Formula  Symmetry  Case  Theory  Remark  Result
OsTe2  Pa-3  -  HSE06  -  calculated min. direct gap 0.55 eV; calculated SOC-corrected band gap 0.33 eV; calculated smallest same-k valence-to-conduction gap with SOC 0.33 eV
Mg<sub>2</sub>Pt<sub>3</sub>Ge  P6<sub>3</sub>/mmc  -  r²SCAN  -  N(E<sub>F</sub>) including spin-orbit coupling 0.28 per eV per atom
cubic FeS<sub>2</sub>  -  -  r²SCAN  -  number of 3d electrons per iron atom in filled states 6.9; occupied Fe 3d band center relative to the valence band maximum -0.96 eV; number of 3p electrons per sulfur atom in filled states 4.3; occupied S 3p band center relative to the valence band maximum -4.48 eV
Ba<sub>3</sub>Mn<sub>2</sub>ZrO<sub>9</sub>  P6<sub>3</sub>/mmc  -  r2SCAN+U  -  volume per atom 13.4 Å³ per atom
V<sub>3</sub>PdAu  I4mm  -  r²SCAN  -  number of 3d electrons per vanadium atom in filled states 3.9; centroid of the occupied V 3d PDOS (E<sub>F</sub> = 0) -1.84 eV; number of 4d electrons per palladium atom in filled states 9.3; centroid of the occupied Pd 4d PDOS (E<sub>F</sub> = 0) -3.38 eV; number of 5d electrons per gold atom in filled states 9.6; centroid of the occupied Au 5d PDOS (E<sub>F</sub> = 0) -5.03 eV
Li<sub>2</sub>TiS<sub>3</sub>  C2/m  -  r²SCAN  -  elastic stiffness C46 0.5 GPa
Ba<sub>3</sub>Ir<sub>4</sub>Sn<sub>16</sub>  I4/mmm  Ir-193 Mossbauer data  r²SCAN  -  iridium isomer shift referenced to metallic iridium -0.43 mm/s
beta-Cu<sub>2</sub>As<sub>2</sub>O<sub>7</sub>  -  -  r2SCAN+U  -  NN As–O separation 1.70 angstrom; NN Cu–O separation 1.96 angstrom
Fe<sub>3</sub>O<sub>2</sub>(O<sub>2</sub>)<sub>3</sub>  R-3m  -  r2SCAN+U  -  calculated E<sub>g</sub> 0.00 eV
BaCaCdCl<sub>6</sub>  P-31c  -  r2SCAN+rVV10  -  magnitude of C<sub>Q</sub>(Cl) 11.1 MHz; highest Cl NQR frequency 6.19 MHz
Rb<sub>2</sub>GdYS<sub>4</sub>  P-3m1  -  r2SCAN+rVV10  -  number of 4p electrons per rubidium atom in filled states 6.0; occupied Rb 4p band center relative to the valence band maximum -10.08 eV; number of 5d electrons per gadolinium atom in filled states 1.8; number of 4f electrons per gadolinium atom in filled states 7.1; occupied Gd 4f band center relative to the valence band maximum -3.68 eV; number of 4d electrons per yttrium atom in filled states 1.7
Nb<sub>2</sub>GaSb<sub>3</sub>  P-4m2  -  r²SCAN  -  real part of the relative permittivity at 633 nm 18; ε<sub>2</sub> at 633 nm 18
Sn₆Fe₆Tm  P6/mmm  119Sn Mössbauer parameters  r²SCAN  -  average isomer shift relative to CaSnO<sub>3</sub> or SnO<sub>2</sub> 1.77 mm/s
YWO<sub>4</sub>  Cmmm  -  r2SCAN+U  One compound that might be among its lowest competing phases, W8O21 (from the Materials Project, space group Pbam, with 116 atoms in its primitive cell), went uncalculated, so the energy above the hull may be too low  energy above the convex hull 74 meV atom⁻¹
SrCuNpO<sub>5</sub>  P-1  -  r2SCAN shifted to the HSE06 gap  -  n(0) 2.05; high-frequency relative permittivity 4.21; refractive index at 589 nm 2.13; long-wavelength Δn 0.193; optical birefringence at 589 nm 0.247; Abbe coefficient 17
Ni4PtZn5  P4/mmm  -  r²SCAN  -  width of the energy range where the principal components of Re ε differ in sign 0.00 eV; mean imaginary dielectric constant ε₂ due to interband transitions at wavelengths of 800 to 2500 nm 23
LiAmTiO4  P4/nmm  -  HSE06  -  calculated min. direct gap 1.89 eV
V<sub>2</sub>OF<sub>5</sub>  Pc  -  r2SCAN+U shifted to the HSE06 gap  -  n(0) 1.83; high-frequency relative permittivity 3.33; refractive index at 589 nm 1.93; long-wavelength Δn 0.306; optical birefringence at 589 nm 0.392; Abbe coefficient 7.3
Bi<sub>2</sub>ZnCrO<sub>6</sub>  P1  -  r2SCAN+U  -  elastic stiffness C11 206 GPa; elastic stiffness C12 57.1 GPa; elastic stiffness C13 78.3 GPa; elastic stiffness C22 198 GPa; elastic stiffness C23 68.3 GPa; elastic stiffness C33 87.1 GPa
Mg<sub>2</sub>Pt<sub>9</sub>Ga  P4/mmm  -  r²SCAN  -  N(E<sub>F</sub>) 0.79 per eV per atom
AgLaGe₂S₆  C2/c  -  r²SCAN  -  number of 4d electrons per silver atom in filled states 9.8; occupied Ag 4d band center relative to the valence band maximum -2.92 eV; number of 5d electrons per lanthanum atom in filled states 1.7; number of 4f electrons per lanthanum atom in filled states 0.2; occupied La 4f band center relative to the valence band maximum -1.45 eV; number of 4s electrons per germanium atom in filled states 1.2
HgBi2  C2/c  -  r2SCAN+rVV10  -  N(E<sub>F</sub>) 0.38 per eV per atom
Cs<sub>2</sub>RbInP<sub>2</sub>  Ibam  -  r2SCAN+rVV10  -  main component V<sub>zz</sub> of the EFG tensor at Cs -10.6 ×10²¹ V/m²; EFG asymmetry parameter η at the Cs site 0.72; magnitude of C<sub>Q</sub>(Cs) 0.877 MHz; highest Cs NQR frequency 0.178 MHz; main component V<sub>zz</sub> of the EFG tensor at Rb -9.43 ×10²¹ V/m²; EFG asymmetry parameter η at the Rb site 0.26
B₂F₈KRb  R3̄m, no. 166  -  r²SCAN  -  electron density-of-states effective mass 0.59 mₑ; conduction band effective density of states N<sub>c</sub> at 300 K 1.1e+19 cm⁻³; energy separation to the next conduction band 2.35 eV; effective mass of a hole (m*<sub>h</sub>) 12 mₑ; m<sub>dh</sub>* 21 mₑ; 300 K effective density of valence-band states N<sub>V</sub> 2.3e+21 cm⁻³
TiWO<sub>4</sub>  Cmmm  -  r2SCAN+U  -  mean Bader atomic volume of titanium 6.9 Å3; mean Bader atomic volume of tungsten 10.8 Å3; mean Bader atomic volume of oxygen 12.2 Å3
Cr<sub>2</sub>FeNi  Pmmm  -  r²SCAN  -  real part of the relative permittivity at 633 nm 5.5; ε<sub>2</sub> at 633 nm 37
La2Ti2O7  C2/m  -  r²SCAN  -  E<sub>f</sub> -3.55 eV atom⁻¹
KLiSiP2  C2/m  -  HSE06  -  calculated min. direct gap 1.21 eV; calculated SOC-corrected band gap 1.13 eV
Sc<sub>6</sub>SnSi<sub>2</sub>  Immm  -  r²SCAN  -  volume per atom 21.2 Å³ per atom
SiO2  C2221  -  r²SCAN  -  Bader partial charge averaged over Si sites 3.37 e; Bader partial charge averaged over O sites -1.69 e
In6Ga3Sn  R32  -  r²SCAN  -  C<sub>abs</sub>/V of a small sphere in water (400–700 nm) 5.0 μm²/μm³; C<sub>abs</sub>/V of a small sphere in water (700–1350 nm) 1.5 μm²/μm³
Sr<sub>2</sub>PdPt<sub>3</sub>Sn<sub>4</sub>  P-4m2  -  r²SCAN  -  width of the energy range where the principal components of Re ε differ in sign 0.00 eV; mean imaginary dielectric constant ε₂ due to interband transitions at wavelengths of 800 to 2500 nm 39